DFT results

At the HSE06 level, MgCuAl4 [C2/m] shows a volume of 16.4 Å³/atom.
According to LDA, AgSn2 [Fm-3m] has a volume of 24.1 Å³/atom.
At the LDA level, ScIn2AlN4 [P2/m] shows a volume of 10.9 Å³/atom.
At the r2SCAN level, MgZnTe2 [P-4m2] (4 + 4 superlattice) shows a volume of 31.1 Å³/atom.
According to PET-OMAD-S (machine-learned potential), Zr2S [P63/mmc] (+1.5% uniaxial strain along [0001]) has a volume of 19.8 Å³/atom.
According to HSE06, SrC6 [R-3m] has a volume of 11.3 Å³/atom.
At the PET-OMat-S (machine-learned potential) level, Li2HgSnSeTe3 [Cm] (+0.8% uniaxial strain along [010]) shows a volume of 32.0 Å³/atom.
According to HSE06, perovskite potassium trifluorozincate [Pm-3m] (at 15 GPa) has a volume of 11.8 Å³/atom. Experimentally, KZnF3 (Pm-3m) at ambient pressure has a volume of 13.29 Å³/atom (diffraction).
At the r2SCAN level, TaAl2Cu [P4/mmm] shows a volume of 14.7 Å³/atom.
At the PET-OMat-S (machine-learned potential) level, CdSc3N [Pm-3m] shows a volume of 17.9 Å³/atom.
According to BEEF-vdW, HfSnO4 [I41/a] has a volume of 11.7 Å³/atom.
At the MACE-MPA-0 (machine-learned potential) level, CuPdNi2 [P2/m] shows a volume of 12.4 Å³/atom.